Benchmark for covellite CuS (P63/mmc)

Lattice constant c. Measurements give 16.351 Å (covellite) and 16.26 Å (covellite type). Calculations give 16.41 Å with rev-vdW-DF2, 16.34 Å with r2SCAN, 16.35 Å with r2SCAN0, 16.19 Å with PBEsol, 16.12 Å with HSE06+D3, 16.7 Å with LAK, 16.01 Å with LDA, 16.25 Å with r2SCAN+rVV10, 16.5 Å with PBE, 16.2 Å with r2SCAN+D3(BJ), 16.68 Å with BEEF-vdW, 16.42 Å with HSE06, 16.42 Å with PBE0 and 16.22 Å with r2SCAN+D3.

Volume. In the lab it is 17.01 Å³/atom (diffraction), 16.96 Å³/atom (295 K, diffraction), 16.97 Å³/atom (diffraction) and 17.04 Å³/atom (diffraction). Calculations give 16.77 Å³/atom with r2SCAN, 17.19 Å³/atom with HSE06, 15.79 Å³/atom with LDA, 16.79 Å³/atom with PET-MAD (a learned potential that was trained on r2SCAN), at its own relaxed structure and not DFT's, 16.79 Å³/atom with PET-MAD-S 1.6 (machine-learned potential), 17.1 Å³/atom with PET-OMat (a learned potential that was trained on PBE), at its own relaxed structure and not DFT's, 17.27 Å³/atom with PBE, 17.15 Å³/atom with PBE0, 16.51 Å³/atom with HSEsol, 17.57 Å³/atom with rVV10, 17.11 Å³/atom with PET-OMat-S (machine-learned potential), 16.36 Å³/atom with PBEsol, 16.78 Å³/atom with MS2 and 16.81 Å³/atom with r2SCANh.

Formation energy. In the lab it is -50.63 kJ/mol, or -0.26235 eV/atom (formation enthalpy, 298 K) and -53.1 kJ/mol, or -0.275 eV/atom (formation enthalpy, covellite, 298.15 K). Calculations give -0.291 eV/atom with vdW-DF2, -0.218 eV/atom with HSE06+D3, -0.322 eV/atom with LDA, -0.202 eV/atom with PBE, -0.284 eV/atom with r2SCAN+D4, -0.312 eV/atom with r2SCAN0, -0.203 eV/atom with MACE-MPA-0 (machine-learned potential), -0.286 eV/atom with r2SCAN, -0.257 eV/atom with HSE06, -0.298 eV/atom with r2SCANh, -0.25 eV/atom with PBE0, -0.283 eV/atom with r2SCAN+rVV10, -0.233 eV/atom with PBEsol and -0.282 eV/atom with HSEsol.